Q: What does GAM give for the (100) surface of In5AsSb4 [I-4] (20.3 Å film)?
A: The E_vac − E_CBM is 3.65 eV.

Task: estimate the SCAN+rVV10 result for chalcopyrite ZnSnAs2 [I-42d].
Answer: calculated E_LUMO − E_HOMO 0.119 eV

Task: estimate the r2SCAN result for a Cl(F) center in rutile NiF2 (1 in 16).
Answer: net spin magnetisation per cell 0.000 μB and largest local spin magnetic moment μ_spin 1.751 μB

Task: estimate the r2SCAN result for the (100) surface of TiSiSb [P4/nmm] (5.4 Å film).
Answer: average DOS within approximately ±0.2 eV of the Fermi level 0.716 states/eV per atom

Task: estimate the HISS result for the (010) surface of InGaSe3 [Cc] (6.0 Å film) (remark: doubtful: it includes the strain energy of another functional's geometry).
Answer: surface energy 0.31 J/m^2

Task: estimate the PBEsol result for the (010) surface of BaAgBiSe3 [P21/m] (8.5 Å film).
Answer: E_vac − E_CBM 3.46 eV

Q: What does optB88-vdW give for Mg2Hf2Pt4SbAs3 [C2] (remark: doubtful: it includes the strain energy of another functional's geometry)?
A: The heat of formation is -0.75 eV/atom.

Task: estimate the LDA result for the (110) surface of CaBi2O4 [C2/m] (13.3 Å film) (remark: doubtful: it includes the strain energy of another functional's geometry).
Answer: surface energy 0.76 J/m^2

Task: estimate the HSE06+D3(BJ) result for a 2D sheet of IrSF [P3m1] (1 layer).
Answer: calculated band gap Eg 3.10 eV

Task: estimate the r2SCAN result for the (10-10) surface of Ti3Pd4In2 [P-3m1] (15.4 Å film).
Answer: average DOS within approximately ±0.2 eV of the Fermi level 0.767 states/eV per atom, spin polarisation of the electronic states near the Fermi level 9.25 % and largest local spin magnetic moment μ_spin 0.923 μB

Q: What does r2SCAN give for a (110) slab of Pd8In (about 12 Å thick ({100} on the underlying cubic axes), with Cu for the outermost Pd)?
A: The average DOS within approximately ±0.2 eV of the Fermi level is 0.516 states/eV per atom.

Task: estimate the r2SCAN result for BiNiF6 [R-3].
Answer: lattice parameter a 5.288 Å and lattice constant c 14.35 Å

Task: estimate the r2SCAN result for a Li(W) center in hexagonal WSi2 [P6222] (1 in 9).
Answer: lattice parameter a 4.620 Å, lattice constant c 6.524 Å, ⟨dNN⟩ (dopant site, 10-fold coordination) 2.604 Å and change in cell volume per atom 0.349 %

Task: estimate the r2SCAN result for a Te(Ag) center in wurtzite-stannite Ag2HgSnSe4 (1 in 8).
Answer: energy of substitution 1.52 eV

Task: estimate the vdW-DF-C09 result for a neutral Ca vacancy (next to 5 Ag, 6 Ca and 3 Rh) in Ca4RhAg3 [R-3m] (32-atom cell, from the pure elements) (remark: doubtful: it includes the strain energy of another functional's geometry).
Answer: defect formation enthalpy ΔHf 2.01 eV

Q: What does r²SCAN+SOC give for a V(Pd)^{0} center in Rh2Pd [P-3m1] (27-atom cell, Pd-rich) (remark: doubtful: it includes the strain energy of another functional's geometry)?
A: The defect formation enthalpy ΔHf is 1.30 eV.

Task: estimate the AM05 result for Ru2CoNiAl4 [Cmmm].
Answer: average DOS within approximately ±0.4 eV of the Fermi level 0.400 states/eV per atom

Q: What does rVV10 give for a N(S) center (site 5 of 10) in Ta2NbMo2S10 [P1] (1 in 20)?
A: The energy of substitution is 1.34 eV.

Task: estimate the MS0 result for a Si(V) center in Sr3MgV2O9 [P-3m1] (1 in 6).
Answer: net spin magnetisation per cell 1.001 μB and largest local spin magnetic moment μ_spin 0.140 μB

Q: What does PBEsol give for the (110) surface of BaCuBi [I41md] (10.0 Å film)?
A: The surface energy is 0.54 J/m^2.

Task: estimate the LDA result for the (010) surface of Cd3Se2Te [Imm2] (19.8 Å film).
Answer: calculated band gap Eg 0.67 eV

Task: estimate the r2SCAN result for the (11-20) surface of NiCu3 [P-6m2] (6.2 Å film).
Answer: net magnetization 0.14 μB per atom

Q: What does vdW-DF-cx give for IrPt2 [P-3m1] (remark: doubtful: it includes the strain energy of another functional's geometry)?
A: The heat of formation is 0.06 eV/atom.

Q: What does r²SCAN+rVV10 give for a W(Mg) center in wurtzite-stannite MgCu2SiS4 (1 in 4)?
A: The net spin magnetisation per cell is 2 μB and the largest local spin magnetic moment μ_spin is 0.962 μB.

Task: estimate the HISS result for the (100) surface of α-V2O5 [Pmmn] (5.3 Å film).
Answer: calculated direct band gap 4.744 eV
As measured, bulk V2O5 (Pmmn) has a smallest direct gap of 2.3 eV (powder, diffuse reflectance).

Q: What does PBEsol give for a V(N)^{0} center (site 2 of 6) in GaAl5N6 [Amm2] (48-atom cell, from the pure elements)?
A: The defect formation enthalpy ΔHf is 5.42 eV.

Q: What does rVV10 give for As substituting for Se in Sb6S2Se2Te5 [C2/m] (16.7% As)?
A: The average DOS within approximately ±0.4 eV of the Fermi level is 0.312 states/eV per atom.

Task: estimate the WC result for a neutral B interstitial in LaMnSiN [P4/nmm] (32-atom cell).
Answer: average DOS within approximately ±0.4 eV of the Fermi level 0.461 states/eV per atom, spin polarisation of the electronic states near the Fermi level 3.37 %, net spin magnetisation per cell 12.89 μB and largest local spin magnetic moment μ_spin 1.869 μB

Q: What does r²SCAN+rVV10 give for a V(Br)^{0} center (site 2 of 3) in Li2TlMnBr6 [P-1] (30-atom cell)?
A: The net spin magnetisation per cell is 13 μB and the largest local spin magnetic moment μ_spin is 4.205 μB.

Q: What does HSE06+D3 give for Hf3Zr2S8Te2 [Cm]?
A: The lattice parameter a is 31.89 Å, the b-axis lattice constant is 3.704 Å, the lattice constant c is 6.373 Å, the ρ is 5.428 g/cc, the average nearest-neighbour interatomic distance is 2.572 Å and the conventional unit-cell parameter β is 91.87 °.

Q: What does r²SCAN-L give for a V(Zn)^{0} center (site 2 of 2) in BeHg3Zn2Te6 [Cm] (36-atom cell, from the pure elements) (remark: doubtful: it includes the strain energy of another functional's geometry)?
A: The defect formation enthalpy ΔHf is 1.85 eV.

Q: What does AM05 give for a V(Cr)^{0} center (14-fold site) in Cr8Ru [I4/mmm] (27-atom cell)?
A: The average DOS within approximately ±0.4 eV of the Fermi level is 0.956 states/eV per atom.